Simulation summary

AgHg2GaSe4 (I-42m, no. 121) | LDA | formation energy: -0.30 eV/atom
K3MgCdBiO6 (C2, no. 5) | r2SCAN | mean electron effective mass: 0.45 m_e
La2GaSbTe6 (Cm, no. 8) | r2SCAN+D3(BJ) | density: 5.577 g/cm³ | mean distance to the nearest neighbour: 2.893 Å | lattice constant a: 21.79 Å | lattice constant b: 4.395 Å | lattice constant c: 7.728 Å | β of the conventional cell: 96.62 °
Mg2CuN2 (C2/m, no. 12) | HSE06 | calculated band gap: 1.34 eV
BaCaLa2O5 (Immm, no. 71) | r2SCAN | volume: 17.3 Å³/atom
MgNiTh2N4 (Pmm2, no. 25), under +4.5% shear between [001] and [100] | r2SCAN+SOC | density of states within about 0.2 eV of the Fermi level: 0.185 states/eV per atom | energy relative to the unstrained cell: 1.884 meV/atom | shear stress: 0.864 GPa
In2AlAs2Sb (I-4m2, no. 119), under 4.5 GPa | r2SCAN | lowest optical phonon at the zone centre (negative if imaginary): 36.59 cm⁻¹ | mean lattice thermal conductivity at 300 K: 9.157 W/(m K) | lattice thermal conductivity across the c axis at 300 K: 10.86 W/(m K) | mean lattice thermal conductivity at 300 K with a single isotope of each element: 9.180 W/(m K)
KTlO2 (R-3m, no. 166) | SCAN+rVV10 | volume: 15.5 Å³/atom
monteponite (cadmium oxide), (001) biaxial strain, ε = -1.6% | r2SCAN | lowest optical phonon at the zone centre (negative if imaginary): 212.8 cm⁻¹
ordered In0.6Ga0.4P0.6As0.4 (Imm2, no. 44), (001) biaxial strain, ε = +2% | r2SCAN | volume: 25.0 Å³/atom
MoWO5 (Amm2) | PET-MAD-S 1.6 (machine-learned potential) | bulk modulus: 219 GPa
Sr2InO3F (P4/nmm, no. 129), in the unit cell of Ba2InO3F | HSE06 (remark: without LO-TO splitting) | highest zone-center phonon frequency: 570 cm-1
tantalum disilicide (Cmcm, no. 63) | HSE06 (remark: without LO-TO splitting) | highest zone-center phonon frequency: 446 cm-1
CdZn2O3 (Cmc2_1, no. 36) | TM | calculated band gap: 0.16 eV
Mg4IrCu (I422) | PET-OMAD-S (machine-learned potential) | shear modulus (Hill average): 31.35 GPa | Young's modulus (Hill average): 81.65 GPa | elastic constant C11: 93.78 GPa | elastic constant C12: 71.30 GPa | elastic constant C13: 38.54 GPa | elastic constant C33: 135.1 GPa
barium zincate (P3_121, no. 152), -3% uniaxial strain parallel to [1-100] | rigid-ion Morse (force field) (remark: without LO-TO splitting) | highest zone-center phonon frequency: 737 cm-1
ordered Mg0.5Cd0.25Hg0.25Se (Pm, no. 6), (100) biaxial strain, ε = +1.5% | MACE-MPA-0 (machine-learned potential) | volume: 30.8 Å³/atom
B2PSb (P-4m2), +3.38% shear strain between [110] and [001] | GW (G0W0 from PBE) | calculated smallest direct gap: 1.172 eV
Na2MgSiSe4 (I-42m), on the lattice of Na2CdSiSe4 | PBEsol+D4 | static dielectric constant: 12.6
half-Heusler ScPdSb (F-43m, no. 216), (001) biaxial strain, ε = +1% | mTASK | calculated band gap: 0.38 eV; vs expt.: unstrained ScPdSb (F-43m): band gap 0.23 eV
ordered Pb2HgSe2.5Te0.5 (P-3m1, no. 164) | PBEsol | lowest optical phonon at the zone centre (negative if imaginary): 11.15 cm⁻¹
ordered Hf0.5Zr0.5N (P-3m1, no. 164) | PBEsol | density of states within about 0.2 eV of the Fermi level: 0.276 states/eV per atom | shear modulus (Hill average): 167.7 GPa | Young's modulus (Hill average): 417.2 GPa | elastic constant C11: 526.1 GPa | elastic constant C12: 147.9 GPa | elastic constant C13: 136.3 GPa
ordered CdSi1.5Ge0.5O5 (P-1, no. 2) | PBEsol (remark: doubtful) | hole mass (harmonic mean over directions): 4.068 m_e
ordered In0.25Ga0.75P0.5Sb0.5 (Pm, no. 6), -1.5% uniaxial strain parallel to [100] | SevenNet-l3i5 (machine-learned potential) (remark: without LO-TO splitting) | highest zone-center phonon frequency: 311 cm-1
LiCdAlTe3 (Cm, no. 8) | MACE-MPA-0 (machine-learned potential) | volume: 32.4 Å³/atom
La3In2Ga (P-3m1, no. 164), +1.5% uniaxial strain parallel to [11-20] | r2SCAN | mean transverse strain: -0.442 %
Ba3Sc4O9 (R-3, no. 148) | G0W0+BSE | binding energy of the lowest direct exciton: 0.556 eV | refractive index at 589 nm with excitons: 2.188
MnFe7 (Fm-3m, no. 225) | HSE06 | calculated band gap: 0.00 eV
Co2SiGe2 (P-3m1, no. 164) | BLYP | calculated band gap: 0.00 eV
Tl2H2IBr3 (Fmm2, no. 42) | PBEsol | longitudinal speed of sound in a polycrystal: 2.082 km/s | transverse speed of sound in a polycrystal: 1.064 km/s | elastic Debye temperature: 116.7 K
ordered Cd0.25Hg0.75S0.25Se0.75 (Pm, no. 6) | Stillinger-Weber (force field) | bulk modulus: 55 GPa
PbAgBi (P6_3mc, no. 186) | HSE06 | elastic constant C33: 47.92 GPa | elastic constant C44: 22.37 GPa | Poisson's ratio (Hill average): 0.354 | longitudinal speed of sound in a polycrystal: 2.532 km/s | transverse speed of sound in a polycrystal: 1.203 km/s | elastic Debye temperature: 132.5 K